DFT results

At the MACE-MPA-0 (machine-learned potential) level, the (11-20) surface of CdGeTeO6 (P312) (10.1 Å film) shows a surface energy of 1.08 J m-2.
According to r2SCAN meta-GGA, powellite (calcium molybdate) has a crystallographic density D<sub>x</sub> of 4.253 g/cm³, a mean nearest-neighbour (NN) spacing of 1.891 angstrom, an a-axis lattice constant of 5.236 angstrom, a c of 11.39 angstrom and an average distance from Ca to its 8 nearest neighbors of 2.458 angstrom. As measured, it has a density of 4.23 g/cm³ (powellite, specific gravity of mineral) and a = 5.23, c = 11.44 Å.
According to PBEsol+DMFT, MnCoPtZn (F-43m) has a largest long-lived d-shell local moment in the paramagnetic state of 3.664 μ_B and a largest instantaneous d-shell magnetic moment of 3.799 μ_B.
At the PET-OMat-S (machine-learned potential) level, La5Ag4 (C2/m) shows a lowest zone-center optical phonon frequency (negative if imaginary) of 34.15 cm⁻¹.
According to GGA-PBEsol, the (100) surface of SrV3O8 (C2/m) (8.6 Å film) has a CBM depth below vacuum of 5.07 eV.
According to HSE06 hybrid DFT, a Cu atom occupying a Cr lattice site (Cu<sub>Cr</sub>) in A15 trichromium silicide (1 in 24) has a mean density of states in a window of roughly ±0.4 eV centred on E<sub>F</sub> of 0.495 states/eV per atom.
At the rev-vdW-DF2 level, Bi3Te4 (R-3m) (remark: doubtful) shows a mean density of states in a window of roughly ±0.2 eV centred on E<sub>F</sub> of 0.513 states/eV per atom.
At the WC level, Cu substituting for Zn (site 1 of 2) in MgCd3Zn2O6 (Pm) (1 in 4) (remark: doubtful: it includes the strain energy of another functional's geometry) shows a ΔE<sub>sub</sub> of 2.75 eV.
According to SevenNet-l3i5 (machine-learned potential), Cs4HgP2 (R-3m) has an elastic stiffness coefficient c<sub>44</sub> of 4.40 GPa, a Poisson's ratio ν<sub>H</sub> in the Hill approximation of 0.316, a longitudinal wave velocity of the polycrystalline aggregate of 1.925 km s⁻¹, a polycrystalline transverse sound velocity of 0.998 km s⁻¹ and a θ<sub>D</sub> from the mean sound velocity of 91.49 K.
According to SG4, a neutral Ne interstitial defect (Ne<sub>i</sub>) in Ba<sub>3</sub>Ca (P4/mmm) (32-atom cell) has a mean density of states in a window of roughly ±0.4 eV centred on E<sub>F</sub> of 1.500 states/eV per atom.
At the SOGGA level, DyRuAsO (P4/nmm) shows a mean atomic volume of 15.7 Å3/atom. In experiments on DyRuAsO (P4/nmm), the volume is 16.20 Å³/atom (295 K, diffraction).
At the GGA-PBEsol level, Ca2MgSe3 (Immm) (remark: doubtful) shows an electron band mass of 0.39 m_0.
At the GGA-PBEsol level, a Te atom occupying a Br lattice site (Te<sub>Br</sub>) in a sheet of scandium bromide (1 in 24) shows a CBM depth below vacuum of 5.70 eV.
According to r2SCAN meta-GGA, the (001) surface of TiVSn (I4/mmm) (14.3 Å film) has a mean density of states in a window of roughly ±0.2 eV centred on E<sub>F</sub> of 0.626 states/eV per atom.
At the DFT-LDA level, VWB<sub>4</sub> (Pmmm) shows a mean density of states in a window of roughly ±0.4 eV centred on E<sub>F</sub> of 0.481 states/eV per atom.
According to r2SCAN+SOC, a (001)-oriented WPd<sub>4</sub> surface (I4/m) (9.6 Å film) (remark: doubtful: it includes the strain energy of another functional's geometry) has a surface energy of 2.28 J m-2.
According to r2SCAN+D3(BJ), an ultrathin sheet of Bi<sub>2</sub>Sb<sub>4</sub>SeTe<sub>8</sub> (Cm) (2 layers) (remark: doubtful) has a valence band maximum below the vacuum level of 4.91 eV.
According to PET-OMAD-S (machine-learned potential), Au2Ag3 (C2/m) has a B<sub>0</sub> of 128 GPa.
At the vdW-DF3-opt2 level, Ti<sub>8</sub>Si<sub>2</sub>C<sub>3</sub>N (Cm) shows a mean density of states in a window of roughly ±0.4 eV centred on E<sub>F</sub> of 0.490 states/eV per atom.
At the GGA-PBEsol level, a (100) film of Pt2Pd2Sn (about 9 Å thick ({100} on the underlying tetragonal axes), with Cu for the outermost Pd) shows a theoretical band-gap energy of 0.00 eV.
According to GGA-PBEsol, Hf<sub>6</sub>MnZn<sub>5</sub> (Immm) has a mean atomic volume of 17.0 Å3/atom.
At the DFT-LDA level, CoIrPt<sub>2</sub>Si<sub>2</sub> (P-4m2) shows a mean density of states in a window of roughly ±0.4 eV centred on E<sub>F</sub> of 0.729 states/eV per atom.
According to r2SCAN meta-GGA, a (10-11)-oriented Nb<sub>7</sub>Rh<sub>6</sub> surface (R-3m) (4.4 Å film) has a mean density of states in a window of roughly ±0.2 eV centred on E<sub>F</sub> of 1.325 states/eV per atom.
At the r2SCAN meta-GGA level, a neutral Pt vacancy (next to 12 Pt) in ScPt7 (Fm-3m) (32-atom cell) shows an avg. 1NN radial relaxation around the defect (+ outward, − inward) of -0.053 angstrom and a maximum change in position of a host atom of 0.053 angstrom.